| formula | space group | case | expt. | method | remark | highest-frequency Γ mode without LO–TO splitting [cm⁻¹] |
|---|---|---|---|---|---|---|
| Mg2Cd2S3Se | Cmmm | -2% biaxial strain in the (010) plane | - | PBEsol+D3(BJ) | without LO-TO splitting | 339 |
| SrNbO3 | Pm-3m | - | - | SevenNet-0 (machine-learned potential) | without LO-TO splitting | 555 |
| delta-titanium dihydride | - | at 9 GPa | - | PBE | without LO-TO splitting | 1361 |
| TaIrO4 | Cmmm | - | - | revPBE | without LO-TO splitting | 711 |
| Ca2OsH6 | Fm-3m | +2% biaxial strain in the (110) plane | - | MACE-MPA-0 (machine-learned potential) | without LO-TO splitting | 1901 |
| trimolybdenum silicide (Mo3Si) | Fm-3m | on the lattice of Fe3Si | - | r2SCAN | without LO-TO splitting | 497 |
| Sc2GaAlN4 | R3m | - | - | PBE | without LO-TO splitting | 688 |
| rock-salt manganese(II) sulfide | - | - | highest zone-centre phonon = 185 cm⁻¹ (rock salt, infrared reflectance) | SevenNet-l3i5 (machine-learned potential) | not the ground state; without LO-TO splitting | 181 |
| wurtzite aluminum arsenide | - | - | AlAs (zinc blende, F-43m): highest zone-centre phonon = 363 cm⁻¹ (Raman) | RPBE+D3 | without LO-TO splitting | 361 |
| FeTaSe4 | - | sheet, +1.2% uniaxial strain along a shortest lattice vector | - | PET-MAD-S 1.6 (machine-learned potential) | without LO-TO splitting | 311 |
| ordered Al0.25Ga0.75P | P-43m | +3% biaxial strain in the (001) plane, other dimensions held | - | PBEsol | without LO-TO splitting | 397 |
| CsNaCd8Sb6 | Pmmm | - | - | MACE-MPA-0 (machine-learned potential) | without LO-TO splitting | 133 |
| indium monosulfide (InS) | - | 2D slab, +4.5% uniaxial strain along a shortest lattice vector | - | PET-OMAD-S (machine-learned potential) | without LO-TO splitting | 281 |
| TiCoSi4 | Amm2 | - | - | SevenNet-l3i5 (machine-learned potential) | without LO-TO splitting | 449 |
| BaHg | Pm-3m | +1% biaxial strain in the (001) plane | - | optB86b-vdW | without LO-TO splitting | 74 |
| ordered CdSe0.4Te0.6 | I-4m2 | - | - | PET-OMAD-S+D3(BJ) (machine-learned potential) | without LO-TO splitting | 187 |
| rock-salt calcium telluride | - | +2% uniaxial strain along [001] | - | PBEsol | without LO-TO splitting | 166 |
| MgHg5Se3Te3 | P3m1 | - | - | PBEsol | without LO-TO splitting | 241 |
| WMoSe4 | P-6m2 | +4.5% biaxial strain in the (0001) plane, other dimensions held | - | PBE+D3(BJ) | without LO-TO splitting | 333 |
| InBN2 | R3m | - | - | PET-MAD-S 1.6 (machine-learned potential) | without LO-TO splitting | 1166 |
| NaInO | F-43m | - | - | SevenNet-0 (machine-learned potential) | without LO-TO splitting | 167 |
| In3GaPSb3 | Pmm2 | - | - | MACE-MPA-0 (machine-learned potential) | without LO-TO splitting | 278 |
| ordered InP0.4As0.6 | R3m | - | - | PET-OMat-S (machine-learned potential) | without LO-TO splitting | 302 |
| ScBiSe2Te | - | 2D slab | - | PET-OMAD-S (machine-learned potential) | without LO-TO splitting | 253 |